DFT results

At the evGW0 from PBE level, hexagonal K4Te2(CO3) [P-6m2] shows an evGW0 direct band gap of 3.66 eV. At the evGW0 from r2SCAN level, Li2ZnTiO4 [P21] shows an evGW0 direct band gap of 7.23 eV. According to evGW0 from PBE, orthorhombic boron fluoride oxide (BOF) [Pca2_1] has an evGW0 direct band gap of 13.53 eV. At the evGW0 from PBE level, dolomite-type CaSn(BO3)2 shows an evGW0 direct band gap of 7.42 eV. At the evGW0 from PBE level, cubic CsZnCl3 [Pm-3m] shows an evGW0 direct band gap of 4.29 eV. According to evGW0 from PBE, cubic TlTaKrCl6 [F-43m] has an evGW0 direct band gap of 5.26 eV. Experiment gives ZnTe (F-43m) a band gap of 2.26 eV (cubic, 300 K). At the evGW0 from PBE level, zinc telluride (ZnTe) shows an evGW0 direct band gap of 2.52 eV. At the evGW0 from r2SCAN level, cubic MoSBr [F-43m] shows an evGW0 direct band gap of 1.86 eV. Measurements on AgCl (Fm-3m) find a smallest direct gap of 5.1 eV (roughly, at an unstated temperature, from the absorption edge). According to evGW0 from PBE, B1 silver monochloride has an evGW0 direct band gap of 4.78 eV. According to evGW0 from r2SCAN, triclinic tetrasodium silicate (Na4SiO4) [P-1] has an evGW0 direct band gap of 7.25 eV. According to evGW0 from r2SCAN, triclinic Ca(H2SO4)(SO4)·H2O [P-1] has an evGW0 direct band gap of 10.06 eV. At the evGW0 from r2SCAN level, orthorhombic K2ZrSiO5 [Pnma] shows an evGW0 direct band gap of 6.85 eV. At the evGW0 from r2SCAN level, triclinic CaGe2O5 shows an evGW0 direct band gap of 5.83 eV. According to evGW0 from PBE, RhNbO4 [I41md] has an evGW0 direct band gap of 1.97 eV. According to evGW0 from PBE, InAlF4 [P4/mbm] has an evGW0 direct band gap of 5.66 eV. At the evGW0 from PBE level, orthorhombic IrSeBr [Pnma] shows an evGW0 direct band gap of 0.89 eV.